First-principles data

We ran DFT (PBE) on spinel Cr2FeS4 (P = 10 GPa) and found that its unit cell dimension a is 9.571 Å, its density is 4.365 g/cm³, its nearest-neighbor distance averaged over all atoms is 2.222 Å, its min. S–1NN distance is 2.177 Å, its maximum first-shell bond length around sulfur is 2.334 Å and its volumetric change is -9.711 %. When Cr2FeS4 (daubreeite, spinel type, Fd-3m) at ambient pressure is measured, a = 9.966 Å (298 K, X-ray diffraction). When Cr2FeS4 (daubreelite, spinel, Fd-3m) at ambient pressure is measured, the density is 3.81 g/cm³.

We ran DFT (PBE) on CoTe2Zn [P3m1] (biaxially strained by -0.75% in the (11-20) plane) and found that its unit cell dimension a is 4.205 Å, its c-axis length is 6.954 Å, its density is 5.877 g/cm³, its nearest-neighbor distance averaged over all atoms is 2.566 Å, its min. Zn–1NN distance is 2.634 Å and its maximum first-shell bond length around zinc is 2.665 Å.

When GeSn4 [R-3m] (-1.2% axial strain in the [010] direction) is calculated with DFT (PBEsol), the unit cell dimension a is 4.508 Å, the c-axis length is 55.40 Å, the density is 5.637 g/cm³, the nearest-neighbor distance averaged over all atoms is 2.717 Å, the min. Sn–1NN distance is 2.651 Å and the maximum first-shell bond length around tin is 2.833 Å.

When pyrite IrTe2 (+1.5% axial strain in the [111] direction) is calculated with DFT (PBE), the unit cell dimension a is 6.554 Å, the density is 10.56 g/cm³, the nearest-neighbor distance averaged over all atoms is 2.695 Å, the min. Ir–1NN distance is 2.688 Å, the maximum first-shell bond length around iridium is 2.719 Å and the strain averaged over the two transverse directions is -0.460 %. In the lab, unstrained IrTe2 (P-3m1) shows a density of 10.3 g/cm³ (X-ray density). In the lab, unstrained IrTe2 (Pa-3) shows a = 6.432 Å (powder).

When CoGeIrSi [P2_1] (-1% axial strain in the [001] direction) is calculated with DFT (r2SCAN), the unit cell dimension a is 4.602 Å, the cell parameter along the b axis is 4.747 Å, the c-axis length is 4.709 Å, the density is 11.36 g/cm³, the nearest-neighbor distance averaged over all atoms is 2.322 Å and the min. Si–1NN distance is 2.288 Å.

We ran DFT (PBE) on pyrochlore La2O7Ti2 [Fd-3m] and found that its unit cell dimension a is 10.48 Å, its density is 5.600 g/cm³, its nearest-neighbor distance averaged over all atoms is 2.076 Å, its min. Ti–1NN distance is 2.004 Å and its maximum first-shell bond length around titanium is 2.004 Å. As measured, La2O7Ti2 (monoclinic layered perovskite, P21) has a density of 5.78 g/cm³ (theoretical density from unit cell).

We ran DFT (PBE) on wurtzite BAs [P63mc] (-1% biaxial strain in the (0001) plane) and found that its unit cell dimension a is 3.355 Å, its c-axis length is 5.616 Å, its density is 5.200 g/cm³, its nearest-neighbor distance averaged over all atoms is 2.064 Å, its min. B–1NN distance is 2.064 Å and its maximum first-shell bond length around boron is 2.096 Å. Experiment gives unstrained BAs (F-43m) a density of 5.22 g/cm³.

We ran DFT (PBEsol) on B2 CoGa [Pm-3m] and found that its unit cell dimension a is 2.840 Å, its density is 9.329 g/cm³ and its nearest-neighbor distance averaged over all atoms is 2.459 Å. Measurements on it find a = 2.883 Å (diffraction).

When AuBiClSb [R3m] (P = 1 GPa) is calculated with DFT (PBE), the unit cell dimension a is 4.197 Å, the c-axis length is 26.21 Å, the density is 7.015 g/cm³, the nearest-neighbor distance averaged over all atoms is 2.694 Å and the ⟨dNN⟩ (Au site, 4-fold coordination) is 2.664 Å.

When Cd3Mg3S8Zn2 [C2/m] (P = 6 GPa) is calculated with DFT (PBE), the unit cell dimension a is 24.10 Å, the cell parameter along the b axis is 3.663 Å, the c-axis length is 6.351 Å, the density is 4.742 g/cm³, the nearest-neighbor distance averaged over all atoms is 2.559 Å and the min. Zn–1NN distance is 2.510 Å.

When marcasite-type RuAs2 [Pnnm] (at 8 GPa) is calculated with DFT (PBEsol), the unit cell dimension a is 5.370 Å, the cell parameter along the b axis is 6.096 Å, the c-axis length is 2.910 Å, the density is 8.750 g/cm³, the nearest-neighbor distance averaged over all atoms is 2.401 Å and the min. Ru–1NN distance is 2.401 Å. Experimentally, RuAs2 (Pnnm) has a = 5.41, b = 6.17 Å (on the paper's own axes). Experimentally, RuAs2 (loellingite, Pnnm) at ambient pressure has a density of 8.364 g/cm³ (298 K).

We ran DFT (PBEsol) on Cu3MgPdV3 [P4mm] and found that its unit cell dimension a is 3.766 Å, its c-axis length is 7.473 Å, its density is 7.430 g/cm³, its nearest-neighbor distance averaged over all atoms is 2.571 Å, its min. Mg–1NN distance is 2.572 Å and its maximum first-shell bond length around magnesium is 2.794 Å.

When GeS2Se6Sn3 [P-3m1] is calculated with PBE+D3(BJ), the unit cell dimension a is 3.742 Å, the c-axis length is 23.69 Å, the density is 5.587 g/cm³, the nearest-neighbor distance averaged over all atoms is 2.657 Å, the min. Se–1NN distance is 2.615 Å and the maximum first-shell bond length around selenium is 2.706 Å.

When AgGaSn [I4mm] (biaxially strained by +1% in the (001) plane) is calculated with DFT (PBEsol), the unit cell dimension a is 3.164 Å, the c-axis length is 12.07 Å, the density is 8.143 g/cm³, the nearest-neighbor distance averaged over all atoms is 2.886 Å, the min. Ga–1NN distance is 2.794 Å and the maximum first-shell bond length around gallium is 3.179 Å.

When Ca3GeS [Imma] (-3% axial strain in the [010] direction) is calculated with DFT (r2SCAN), the unit cell dimension a is 7.302 Å, the cell parameter along the b axis is 10.42 Å, the c-axis length is 7.341 Å, the density is 2.675 g/cm³, the nearest-neighbor distance averaged over all atoms is 2.756 Å and the min. Ca–1NN distance is 2.701 Å.

We ran DFT (PBE) on AlGaN2 [P3m1] (P3m1 chemical order, 33% hetero-pairs) and found that its unit cell dimension a is 3.172 Å, its c-axis length is 15.42 Å, its density is 4.624 g/cm³ and its nearest-neighbor distance averaged over all atoms is 1.924 Å.